Simulation summary

Task: estimate the GGA-PBEsol result for Zn₆AuMn (No. 123).
Answer: bulk modulus B0 116 GPa

Task: estimate the GGA-PBEsol result for ZnCoHfSc (No. 99).
Answer: bulk modulus B0 116 GPa

Q: What does GGA-PBEsol give for Ga₃Rh₂Ru (No. 123)?
A: The bulk modulus B0 is 218 GPa.

Q: What does GAM give for In4AsPSb2 (I-4)?
A: The bulk modulus B0 is 38 GPa.

Task: estimate the GGA-PBEsol result for ordered Sn₀.₆Si₀.₃Ge₀.₁ (No. 44).
Answer: bulk modulus B0 54 GPa

Q: What does PET-MAD-S 1.6 (machine-learned potential) give for Nb₂Ta₂Ti₂C₃ (No. 12) (remark: doubtful: it relaxed to a cell whose proportions differ from the given one's by over 8%)?
A: The bulk modulus B0 is 200 GPa.

Q: What does GGA-PBEsol give for Mo5B2P (I4/mcm)?
A: The bulk modulus B0 is 299 GPa.

Task: estimate the r²SCAN result for cubic perovskite SrFeO3 (Pm-3m).
Answer: bulk modulus B0 156 GPa
Measurements on it find a bulk modulus of 146 GPa.